DFT results

MgCdZn2Se3S (Cm, no. 8) by PBEsol -> average volume per atom 24 A^3/atom
In2CdGeSe4 (I-42m) by rMS-RPBEl (remark: doubtful: the gap is so narrow that the bands may be inverted) -> hole effective mass (harmonic mean over directions) 0.532 m₀
Ti6IrCo(100) (I4/mmm, no. 139), 6.4 Å thick film by r2SCAN (remark: doubtful) -> mean NN distance 2.599 angstrom, film thickness t from the outermost nuclear positions 4.306 angstrom, shortest interatomic contact 2.498 angstrom
BaNiGe(001) (Cmce, no. 64), 3.9 Å thick film by MACE-MPA-0 (machine-learned potential) -> surface energy 0.8 J/m2
NbAu2 (P6/mmm, no. 191), Ga at the Nb position (Ga(Nb)), 1 out of 9 by PET-MAD-S 1.6 (machine-learned potential) -> ΔE_sub 0.4 eV
Ba2CdH6 (I4/mmm), Zn substituting for Cd, 1 in 5 by HSE06 (remark: doubtful: it includes the strain energy of another functional's geometry) -> ΔE_sub -0.5 eV
Ti5Zn2Ga5 (C2/m), Ta substituting for Ti (next to 6 Ga, 2 Ti and 4 Zn), 20% Ta by r2SCAN -> density of states within about 0.4 eV of the Fermi energy 0.506 states/eV per atom
TiAu2 (I4/mmm), Lu substituting for Au, 1 in 18 by r2SCAN -> a-axis length 3.443 angstrom, c-axis lattice parameter 8.745 angstrom, mean dopant–neighbour distance over the 10 closest atoms 2.906 angstrom, change in cell volume per atom 2.417 %
MgIrZn (I4mm), (110) surface, 13.3 Å film by r2SCAN -> density of states within about 0.2 eV of the Fermi energy 0.382 states/eV per atom
Ti2Rh (I4/mmm, no. 139), Ga at the Rh position (Ga(Rh)), 1 out of 9 by PBEsol -> density of states within about 0.4 eV of the Fermi energy 0.660 states/eV per atom
Ge(001) (P4_2/mnm, no. 136), 10.0 Å layer with hydrogen surface passivation by HSE06 -> calculated min. direct gap 2.361 eV, E_surf with the bulk solid and H2 molecules as reference states 0.119 J/m2
L12 Pt3Sn(311) (Pm-3m, no. 221), 7.2 Å thick film by r2SCAN -> density of states within about 0.2 eV of the Fermi energy 0.657 states/eV per atom
W2Mo2CrC5 (Amm2, no. 38), B at the C position (B(C)) (site 4 of 5), 1 out of 25 by HSE06 -> density of states within about 0.4 eV of the Fermi energy 0.174 states/eV per atom
Cr2PtRh5 (P4/mmm, no. 123), well-separated dopants by r2SCAN-L -> density of states within about 0.4 eV of the Fermi energy 1.077 states/eV per atom, near-EF spin polarization 29.42 %, net spin magnetisation per cell 6.788 μB, largest single-site spin moment (m_max) 2.383 μB
MgCdZnTe3 (Imm2, no. 44) by HSE06 -> calculated widest band gap in the vicinity of the Fermi level 2.150 eV, calculated highest occupied to lowest unoccupied eigenvalue gap 2.150 eV
InGaPAs (P-4m2, no. 115), Ge at the P position (Ge(P)) (next to 4 In), 1 out of 8 by HSE06 -> calculated widest band gap in the vicinity of the Fermi level 0.661 eV, calculated highest occupied to lowest unoccupied eigenvalue gap 0.000 eV, largest single-site spin moment (m_max) 0.229 μB
LiO3(010) (Imm2, no. 44), 5.0 Å thick film by r2SCAN -> surface energy 0.5 J/m2
BaMg2AuAg (I4mm, no. 107), Y at the Ba position (Y(Ba)), 1 out of 5 by SG4 (remark: doubtful: it includes the strain energy of another functional's geometry) -> ΔE_sub 0.1 eV
scheelite-type LuVO4 (I41/a), (101) surface, 4.5 Å film by r2SCAN+rVV10 -> calculated Eg 3.9 eV; vs experimental value: bulk LuVO4 (I41/amd): band gap 3.87 eV (luminescence excitation spectra)
LaY2Ga6 (R-3m, no. 166) by PBEsol -> compression modulus 79 GPa
LiAg3Cd2Ge2Se6Te2 (P1) by r2SCAN -> formation energy -0.4 eV/atom
MoAl5 (R-3c, no. 167), Ni at the Al position (Ni(Al)) (next to 9 Al and 3 Mo), 1 out of 40 by r2SCAN+rVV10 (remark: doubtful) -> ΔE_sub -0.2 eV
TiNbCSn (P-6m2, no. 187), Ga at the Sn position (Ga(Sn)) (next to 6 Nb and 6 Sn), 1 out of 8 by LDA -> density of states within about 0.4 eV of the Fermi energy 0.502 states/eV per atom
beta-BiFeO3(100) (Pnma, no. 62), 11.1 Å thick film by PBEsol+DMFT (remark: not the ground state) -> calculated Eg 3.0 eV
Ba2MgAu (R3m), (11-20) surface, 4.7 Å film by r2SCAN -> mean NN distance 2.957 angstrom, film thickness t from the outermost nuclear positions 3.433 angstrom, shortest interatomic contact 2.689 angstrom
CaMgGa2Al(100) (I-4m2, no. 119), 4.2 Å thick film by HSE06 (remark: doubtful) -> work function Φ 3.3 eV
HfMoN2(100) (Pnma, no. 62), 10.9 Å thick film by r2SCAN -> density of states within about 0.2 eV of the Fermi energy 0.322 states/eV per atom
CoSi (Pnma), (100) surface, 10.6 Å film by HSE06 -> work function Φ 5.1 eV; vs experimental value: CoSi (P213): work function 4.87 eV (polycrystal)
half-Heusler TiPtGe (F-43m), Be substituting for Pt, 1 in 8 by PBEsol+DMFT -> maximum PM-phase persistent d-shell moment 0.262 μB, highest instantaneous on-site magnetic moment of the d electrons 1.606 μB
HfPd9Sn2 (P4/mmm, no. 123), Zn at the Sn position (Zn(Sn)), 1 out of 4 by r2SCAN -> ΔE_sub 0.5 eV
HfFe5B2 (Immm, no. 71), neutral B monovacancy (V(B)), 24 atoms per supercell by HSE06 -> density of states within about 0.4 eV of the Fermi energy 0.336 states/eV per atom, near-EF spin polarization -11.79 %, net spin magnetisation per cell 35.84 μB, largest single-site spin moment (m_max) 2.823 μB
ordered Ba0.25Sr0.75S(110) (P4/mmm, no. 123), 15.2 Å thick film by r2SCAN -> surface energy 0.4 J/m2